Computed values

Q: What does PBEsol give for CdHgSeTe (Pmm2) (shear strain of +5.4% between the [001] and [010] directions)?
A: The elastic strain energy is 5.540 meV atom⁻¹ and the shear stress is 1.056 GPa.

Q: What does PET-OMat-S (machine-learned potential) give for NiW2 (Fm-3m) (remark: without LO-TO splitting)?
A: The ω_max(Γ) is 199 cm-1.

Task: estimate the PBEsol result for ordered Ti0.5Zr0.5O2 (Cmmm) (remark: doubtful).
Answer: CBM effective mass 0.90 m0

Task: estimate the MACE-MPA-0 (machine-learned potential) result for Ni2MnGa (I4/mmm) (+3% uniaxial strain along [100], other dimensions held).
Answer: elastic strain energy 7.212 meV atom⁻¹ and longitudinal stress in uniaxial tension (+) or compression (−) 6.205 GPa

Q: What does MACE-MPA-0 (machine-learned potential) give for tetragonal YOCl (P4/nmm)?
A: The V/N is 17 Å³/atom.
Experiment gives YOCl (P4/nmm) a volume of 16.75 Å³/atom (diffraction).

Q: What does PBE give for MgSnN2 (P3m1)?
A: The Voigt–Reuss–Hill shear modulus is 57.03 GPa, the Hill-averaged Young's modulus is 146.6 GPa, the elastic stiffness constant C11 is 205.2 GPa, the elastic stiffness constant C12 is 85.63 GPa, the elastic stiffness constant C13 is 63.01 GPa and the elastic stiffness constant C33 is 194.0 GPa.

Task: estimate the LDA result for litharge (lead monoxide) (biaxial ε∥ = -1.5%, (001) plane).
Answer: computed band gap 0.9 eV
Measurements on unstrained PbO (α-PbO litharge, tetragonal, P4/nmm) find a band gap of 1.92 eV.

Q: What does SevenNet-0 (machine-learned potential) give for ordered Rb0.4K0.6Cl (C2/m) (biaxial ε∥ = -1.2%, (010) plane)?
A: The elastic strain energy is 0.747 meV atom⁻¹ and the mean in-plane stress (negative in compression) is -0.344 GPa.

Task: estimate the PBEsol result for GaAlSe3 (Cm).
Answer: CBM effective mass 0.18 m0

Q: What does rSCAN give for Pb2BiTaO6 (Amm2) (shear strain of +1.12% between the [001] and [100] directions)?
A: The CBM effective mass is 0.55 m0.

Task: estimate the PBEsol result for Cu3TaAs2I2 (Cmm2) (pressurized to 3 GPa).
Answer: distance from arsenic to the furthest atom in its first coordination sphere 2.471 Å and relative volume variation -7.675 %

Task: estimate the SevenNet-l3i5 (machine-learned potential) result for CoNi2Mn (P2/m).
Answer: Voigt–Reuss–Hill shear modulus 87.14 GPa, Hill-averaged Young's modulus 219.1 GPa, Poisson's ratio from the Hill-averaged bulk and shear moduli 0.257, polycrystalline longitudinal sound velocity 5.541 km s⁻¹, polycrystalline shear wave velocity 3.169 km s⁻¹ and θD from elastic constants 470.4 K

Q: What does LDA (VWN) give for ZrMn2 (Fd-3m) (fixed ZrZn2 cell)?
A: The magnetic moment per atom is 0.7 μB per atom.

Q: What does rev-vdW-DF2 give for TaWSe4 (P-3m1) (biaxial ε∥ = +1%, (0001) plane)?
A: The V/N is 22 Å³/atom.

Q: What does r²SCAN give for W4S3Se4Te (P3m1) (remark: doubtful: it includes the strain energy of another functional's geometry)?
A: The formation enthalpy is -0.6 eV/atom.

Q: What does PBEsol+U give for Li2MnF6 (lithium hexafluoromanganate(IV)) (P-31c) (+3% axial strain in the [0001] direction)?
A: The maximum site-projected spin moment is 2.858 μ_B.

Q: What does rev-vdW-DF2 give for WMoS2Te2 (P3m1)?
A: The computed min. direct gap is 1.350 eV.

Q: What does PET-OMAD-S (machine-learned potential) give for NbZrN2 (P4/mmm)?
A: The formation enthalpy is -1.6 eV/atom.

Task: estimate the PBE result for a 2D sheet of SnSe2 (tin(IV) selenide) (in-plane εxx = εyy = +3%) (remark: without LO-TO splitting).
Answer: ω_max(Γ) 236 cm-1

Task: estimate the r²SCAN result for NbSnSe2Te2 (P2/m) (biaxial ε∥ = -3%, (001) plane).
Answer: density of states within about 0.2 eV of the Fermi energy 0.387 states/eV per atom

Task: estimate the MACE-MPA-0 (machine-learned potential) result for LiReSbBi (I4/mmm) (remark: without LO-TO splitting).
Answer: ω_max(Γ) 283 cm-1

Q: What does HSE06@PBE give for Cd2MgS3 (I-4m2) (fixed Cd2MgSe3 cell)?
A: The computed band gap is 2.3 eV.

Task: estimate the PBEsol result for CsO (cesium peroxide) (Immm) (biaxial ε∥ = +2%, (100) plane).
Answer: unit-cell edge length a 4.221 Å, unit-cell edge length b 6.484 Å, cell length c 7.594 Å, D_calc 4.759 g/cm^3, average nearest-neighbor distance 2.203 Å and shortest Cs–neighbor distance in the first coordination shell 2.910 Å
As measured, CsO (Immm) has a = 4.322 Å (experimental cell quoted beside DFT, on the paper's own axes). As measured, unstrained CsO (Immm) has a density of 4.74 g/cm³ (powder, X-ray density).

Q: What does LDA give for CdGaAlSe4 (I-4)?
A: The formation enthalpy is -0.7 eV/atom.

Q: What does PBE give for CrFePt2 (Pmmm)?
A: The formation enthalpy is -0.3 eV/atom.

Task: estimate the PET-OMat-S (machine-learned potential) result for MgZnO2 (P3m1).
Answer: V/N 12 Å³/atom

Q: What does PBE give for Rb3Na2Br5 (I4/mmm) (+4.5% biaxial strain in the (001) plane)?
A: The out-of-plane strain ε⊥ for the (001) orientation is -1.512 %.

Task: estimate the LDA result for Co2As (dicobalt arsenide) (P4/nmm).
Answer: computed band gap 0.0 eV

Task: estimate the r²SCAN result for ordered W0.5Mo0.5N (Imm2) (+1% axial strain in the [100] direction).
Answer: V/N 10 Å³/atom

Task: estimate the PBEsol result for TiAl2 (Cmmm) (+1.5% axial strain in the [001] direction).
Answer: V/N 16 Å³/atom
In experiments on unstrained TiAl2 (Cmmm), the volume is 16.09 Å³/atom (diffraction).

Task: estimate the rSCAN result for MnVAsP (P3m1) (remark: doubtful).
Answer: density of states within about 0.2 eV of the Fermi energy 0.480 states/eV per atom, mean Fermi speed 3.138 10⁵ m/s, spin polarization ratio near the Fermi energy -26.02 % and maximum site-projected spin moment 2.590 μ_B

Q: What does PBE give for ordered Hf0.25Zr0.75O2 (Amm2) (+0.75% axial strain in the [010] direction)?
A: The unit-cell edge length a is 3.600 Å, the unit-cell edge length b is 7.286 Å, the cell length c is 10.54 Å, the D_calc is 6.970 g/cm^3, the average nearest-neighbor distance is 2.076 Å and the shortest Hf–neighbor distance in the first coordination shell is 2.067 Å.